Computed values

| Compound | Symmetry | Case | Functional | Remark | Result | measured |
|---|---|---|---|---|---|---|
| Sn3Ge | C2/c | -3.6% biaxial strain in the (001) plane | DFT-PBEsol | - | mean atomic volume 23.9 A^3/atom | - |
| Ni2In-type MnCoSi | P6<sub>3</sub>/mmc, hexagonal | at the lattice parameters of MnCoGe | optB86b-vdW | - | DOS near E<sub>F</sub> (about ±0.2 eV) 0.847 states/eV per atom; spin polarization near E<sub>F</sub> -15.23 %; maximum local spin moment 2.405 μ_B | unstrained MnCoSi (TiNiSi type, Pnma): ordered moment 3 μB (for Mn, approximate) |
| LaYCu2Sb4 | P4mm | +2.4% biaxial strain in the (110) plane | SevenNet-l3i5 (machine-learned potential) | - | strain energy 7.381 meV/atom; mean in-plane stress (negative in compression) 1.988 GPa | - |
| MgZnO2 | P-3m1 | +2.4% uniaxial strain along [11-20], other dimensions held | DFT-r2SCAN | without LO-TO splitting | top zone-centre optical mode 648 cm^-1 | - |
| In3NPAs | P3m1 | - | revPBE | without LO-TO splitting | top zone-centre optical mode 463 cm^-1 | - |
| MgSnO<sub>2</sub> | P4/nmm, tetragonal | - | PBE0@PBE | - | calculated E<sub>g</sub> (direct) 3.539 eV | - |
| Ge<sub>5</sub>Si<sub>3</sub> | P3m1, trigonal | +1.6% axial strain in the [1-100] direction | DFT-PBEsol | - | mean atomic volume 22.0 A^3/atom | - |
| germanium carbide | P6<sub>3</sub>/mmc, hexagonal | - | HSE06@PBE | - | calculated band-gap energy 0.96 eV | - |
| MgGd<sub>2</sub>Ni<sub>2</sub> | P4/mbm, tetragonal | - | PBE+U | - | calculated gap between occupied and unoccupied bands at the sampled k-points (may overestimate the band gap, reported as 0 below 0.1 eV) 0.00 eV | - |
| sphalerite (zinc sulphide) | - | under biaxial strain of -0.5% in the (111) plane | Stillinger-Weber (force field) | - | strain energy 0.330 meV/atom; mean in-plane stress (negative in compression) -0.550 GPa | - |
| ZrCd2 | Fd-3m | - | PW91 | - | DOS near E<sub>F</sub> (about ±0.2 eV) 1.375 states/eV per atom | - |
| A-type lanthana | - | - | DFT-PBE | - | calculated band-gap energy 3.88 eV | band gap 5.5 eV (optical edge) |